Calculated properties

According to r2SCAN, the zirconium titanium lead nitride Zr3TiPb2N2 (space group No. 156) has a volume per atom of 17.3 Å3/atom.
At the r2SCAN level, the La-Mg-Ag compound LaMgAg (space group No. 189) shows a volume per atom of 26.3 Å3/atom.
According to r2SCAN, AsNRuTh (space group No. 129) has a volume per atom of 18.0 Å3/atom.
According to r2SCAN, MgO2 (space group Pa-3) has a volume per atom of 9.4 Å3/atom.
According to r2SCAN, La12Y11GaO24(O2)12 (space group Cm) has a volume per atom of 14.1 Å3/atom.
At the r2SCAN+rVV10 level, Ho2I2Si (space group No. 166) shows a volume per atom of 31.6 Å3/atom.
When Ir2ZnB2 (I4/mmm) is measured, the volume is 11.08 Å³/atom (diffraction). According to r2SCAN, Ir2ZnB2 (space group I4/mmm) has a volume per atom of 11.1 Å3/atom.
According to r2SCAN, HfMn6GaGe5 (space group P-6m2) has a volume per atom of 14.1 Å3/atom.
Experimentally, CsHg2Br5 (P21/m) has a volume of 35.19 Å³/atom (diffraction). According to r2SCAN+rVV10, CsHg2Br5 (space group P21/m) has a volume per atom of 33.7 Å3/atom.
When AuScSn (F-43m) is measured, the volume is 22.04 Å³/atom (diffraction). At the r2SCAN level, MgAgAs-type AuScSn shows a volume per atom of 22.5 Å3/atom.
According to r2SCAN, the Nb-W compound NbW7 (space group No. 229) has a volume per atom of 16.1 Å3/atom.
According to r2SCAN+rVV10, trirutile-type magnesium bismuthate has a volume per atom of 12.6 Å3/atom.